Computed values

The (011) face of yttrium tantalum molybdenum oxide (Y16TaMo15O48) (P-1) was studied in r2SCAN+U, where its surface energy equals 1.44 J m⁻².

PrBi2O4Cl (P4/mmm) was studied in vdW-DF-cx, where its formation enthalpy equals -2.08 eV per atom.

Within DFT (r2SCAN), barium titanium sulfide (Ba3TiS5) (I4/mcm) is found to have a ρ of 4.10 g/cm3, an energy relative to competing phases of -5 meV atom⁻¹ and a cohesive energy of the solid of 5.03 eV per atom.

Within r2SCAN, with faces that a learned potential relaxed and DFT didn't, DyAlO3 perovskite is found to have an E_form of a 5 nm particle from MLFF-relaxed slabs not re-relaxed in DFT of -3.529 eV per atom.

Within DFT (r2SCAN), europium carbide (EuC2) (I4/mmm) is found to have a shear modulus μ of 30 GPa and a Young's modulus (Y) of 77 GPa.

titanium sulfide (TiS3) (P21/m) was studied in r2SCAN+rVV10, where its formation enthalpy equals -1.16 eV per atom.

calcium aluminum antimonide (Ca5Al2Sb6) (Pbam) was studied in hybrid DFT (HSE06), where its total magnetic moment per atom equals 0.00 Bohr magnetons per atom.

Within r2SCAN+U, Ge2V2O7 (C2/c) is found to have an average volume per atom of 12.7 Å^3/atom.

The H interstitial in ordered Cs0.5Li0.5Cl (P4/nmm) was studied in r2SCAN, against HSE06's band edges, where its depth of the donor charge transition level from the CBM equals 2.85 eV, its ionisation energy of the defect's deepest level with respect to the closer band edge equals 2.85 eV, its defect acceptor level above the valence band edge equals 3.64 eV and its formation energy of H_i⁺ at the VBM equals -0.96 eV.

Within hybrid DFT (HSE06), Ag2CdSnTe4 (I-42m) is found to have a p-type Fermi surface complexity factor calculated with the HSE06 hybrid functional of 0.8, a mh* in the lightest direction (HSE06) of 0.44 m_0, a largest principal hole effective mass (HSE06) of 0.48 m_0, a minimum vertical separation between the two highest valence bands near the VBM (HSE06) of 0.06 eV, an assured p-type complexity factor at the HSE06 level of 0.8 and an assured valence-band density of states effective mass at the HSE06 level of 0.38 m_0.

β-HgO2 was studied in hybrid DFT (HSE06), where its average volume per atom equals 15.9 Å^3/atom. In the lab, it shows a volume of 14.62 Å³/atom (diffraction).

The (10-2) surface of BaBS3 (P21/c) was studied in r2SCAN+rVV10, where its ionization potential (IP) equals 5.91 eV.

Within r2SCAN+rVV10, SiSe (Cmc21) is found to have an energy per unit area required to peel a layer from the bulk of 16.8 meV/Å^2 and an exfoliation energy without dispersion correction of 3.96 meV/Å^2.

Zn2SnGeN4 (Pc) was studied in DFT (r2SCAN), where its total magnetic moment per atom equals 0.00 Bohr magnetons per atom.

The (1-10) surface of Te17Se12 (P1) was studied in r2SCAN+rVV10, where its surface energy equals 0.22 J m⁻².

Zr4C3N (R-3m) was studied in DFT (r2SCAN), where its average volume per atom equals 12.8 Å^3/atom.

Within DFT (r2SCAN), zinc cobalt tantalum nitride (Zn7CoTa16N32) (P1) is found to have a largest local moment of 2.39 Bohr magnetons, a μ_0M_s of 0.00 T and a lowest energy among non-FM spin configurations, referenced to FM of -2 meV per magnetic atom.

Within r2SCAN+rVV10, the (110) face of Hf2RuOs intermetallic (Fm-3m) is found to have a surface energy of 3.01 J m⁻².

The He interstitial in calcium lanthanum cobalt oxide (CaLa2CoO6) (R-3) was studied in DFT (r2SCAN), where its binding energy of a single interstitial He atom equals -1.44 eV, its excess volume of the cell with one added He atom over the pristine cell equals 4.5 Å3 and its change in the cell's net magnetic moment due to a single helium interstitial equals 0.00 Bohr magnetons.

Within DFT (r2SCAN), ThIr2 (Fd-3m) is found to have a ρ of 18.11 g/cm3, an energy relative to competing phases of 7 meV atom⁻¹, a cohesive energy of the solid of 7.59 eV per atom and a D(EF) of 1.04 per eV per atom.

Within DFT (r2SCAN), chromium rhodium nitride (Cr3RhN) (Pm-3m) is found to have a total magnetic moment per atom of 0.00 Bohr magnetons per atom.

Within r2SCAN+rVV10, strontium lutetium bismuth oxide (Sr2LuBiO6) (P21/c) is found to have an average volume per atom of 14.4 Å^3/atom.

Within HSE06, as a correction to r2SCAN+rVV10, a (0001)-oriented ThHOCl surface (P-3m1) is found to have an ionization potential from the HSE06 hybrid functional of 7.76 eV and a HSE06 electron affinity of the most stable surface of 3.44 eV.

ordered RhGa0.5Al0.5 (Fm-3m) was studied in DFT (r2SCAN), where its equilibrium crystal shape (ECS) elongation equals 1, its flatness of the equilibrium crystal shape equals 1, its average surface energy of the equilibrium crystal shape equals 1.642 J m⁻², its formation energy of a 5 nm nanoparticle equals -0.765 eV per atom and its equilibrium morphology sphericity equals 0.91.